Simulation summary

r²SCAN+D3(BJ) run on simple cubic Sn finished: average volume per atom = 28.0 Å³/atom [experimental value: Sn (I41/amd): volume = 27.05 Å³/atom (diffraction)]
CHGNet 0.3.0 (machine-learned potential) run on Ag2PbO2 (space group C2/c), +1.5% biaxial strain in the (001) plane finished: average volume per atom = 18.7 Å³/atom [experimental value: unstrained Ag2PbO2 (C2/c): volume = 17.30 Å³/atom (diffraction)]
PET-OMat-S (machine-learned potential) run on Hf5C2N3 (space group I4/mmm), +1.2% uniaxial strain along [001] finished: average volume per atom = 12.1 Å³/atom
r²SCAN run on BaCaNb2O6 (space group P4/mmm) finished: average volume per atom = 13.3 Å³/atom
rev-vdW-DF2 run on HfSnS4 (space group P-3m1), -0.8% uniaxial strain along [11-20] finished: average volume per atom = 22.4 Å³/atom
MACE-MPA-0 (machine-learned potential) run on ordered Ge1.5Si1.5N4 (space group C2), -1.5% biaxial strain in the (001) plane finished: average volume per atom = 10.5 Å³/atom
r²SCAN run on AgLiO (space group P4/mmm), at 2.5 GPa finished: average volume per atom = 11.6 Å³/atom
GGA-PBE run on Sn3HfTi2O9 (space group P4mm) finished: average volume per atom = 14.1 Å³/atom
PET-OMat-S (machine-learned potential) run on CuAu-ordered In0.5Ga0.5Sb (space group P-4m2), -1.6% uniaxial strain along [100] finished: average volume per atom = 33.0 Å³/atom
PET-OMat-S (machine-learned potential) run on AlGaP2 (space group P-4m2) finished: average volume per atom = 20.9 Å³/atom
PBE+D3 run on NaPSeTe (space group P3m1), at 3 GPa finished: average volume per atom = 29.0 Å³/atom
EAM (force field) run on Fe2PtNi5 (space group Pmm2) finished: average volume per atom = 11.3 Å³/atom
SCAN run on wurtzite GaAs (space group P63mc) finished: average volume per atom = 22.7 Å³/atom [experimental value: GaAs (F-43m): volume = 22.59 Å³/atom (diffraction)]
MACE-MPA-0 (machine-learned potential) run on Ga2AlPAs2 (space group P3m1), -0.75% biaxial strain in the (11-20) plane finished: average volume per atom = 22.3 Å³/atom
GGA-PBE run on HfNb2N3 (space group I4/mmm) finished: average volume per atom = 11.2 Å³/atom
PET-OMat-S (machine-learned potential) run on TiYO3 (space group P3m1), at 5 GPa finished: average volume per atom = 11.6 Å³/atom [experimental value: TiYO3 (Pnma) at ambient pressure: volume = 11.47 Å³/atom (127 K, diffraction)]
PBE+D3(BJ) run on ZrMo3S8 (space group Pmm2) finished: average volume per atom = 18.1 Å³/atom
GFN1-xTB (tight binding) run on rutile TiO2 (space group P42/mnm), +3% biaxial strain in the (100) plane finished: average volume per atom = 9.6 Å³/atom [experimental value: unstrained TiO2 (P42/mnm): volume = 10.38 Å³/atom (diffraction)]
PBE+D3(BJ) run on Sb2Te3 (space group R-3m), at 1.5 GPa finished: average volume per atom = 30.2 Å³/atom [experimental value: Sb2Te3 (R-3m) at ambient pressure: volume = 31.24 Å³/atom (diffraction)]
GGA-PBE run on Sc2Zn2CP2 (space group P-6m2) finished: average volume per atom = 17.1 Å³/atom
GGA-PBE run on FeIr2Sn7 (space group Fmm2) finished: average volume per atom = 20.9 Å³/atom
MACE-MPA-0 (machine-learned potential) run on YGa3O6 (space group R3) finished: average volume per atom = 11.1 Å³/atom
GGA-PBEsol run on siegenite (CoNi2S4), +2.4% biaxial strain in the (001) plane finished: average volume per atom = 14.5 Å³/atom
PET-OMat-S (machine-learned potential) run on In2Si2O7 (space group C2/m), at 6 GPa finished: average volume per atom = 12.0 Å³/atom [experimental value: In2Si2O7 (C2/m) at ambient pressure: volume = 11.89 Å³/atom (300 K, diffraction)]
GGA-PBEsol run on ordered ZnSe0.4Te0.6 (space group R3m) finished: average volume per atom = 25.7 Å³/atom
PET-MAD-S 1.6+D3(BJ) (machine-learned potential) run on WMoS2Se2 (space group P-3m1), +0.5% uniaxial strain along [1-100] finished: average volume per atom = 19.3 Å³/atom
GGA-PBEsol run on ordered Mg0.125Zn0.875O (space group C2/m), +0.5% biaxial strain in the (001) plane finished: average volume per atom = 9.8 Å³/atom
GGA-PBE run on Ga2AlP3 (space group I-4m2) finished: average volume per atom = 20.9 Å³/atom
PET-OMat-S (machine-learned potential) run on TiTaO4 (space group P-4m2), at 16 GPa finished: average volume per atom = 9.6 Å³/atom
GGA-PBE run on beta-quartz SiO2, -3% biaxial strain in the (0001) plane finished: average volume per atom = 13.6 Å³/atom [experimental value: unstrained SiO2 (P6222): volume = 13.23 Å³/atom (diffraction)]
SevenNet-l3i5+D3(BJ) (machine-learned potential) run on ScIn2AlO6 (space group R3), +2% uniaxial strain along [1-100] finished: average volume per atom = 11.5 Å³/atom
PET-OMAD-S (machine-learned potential) run on InBN2 (space group R3m), at 5 GPa finished: average volume per atom = 10.2 Å³/atom